{"compound": "Si3GeO8", "space_group": "R-3", "method": "optB88-vdW", "atomic volume [Å3/atom]": 8.0}
{"compound": "4H-SiC", "method": "r2SCAN", "atomic volume [Å3/atom]": 10.3, "measured": "SiC (R3m): volume 10.34 Å³/atom (diffraction)"}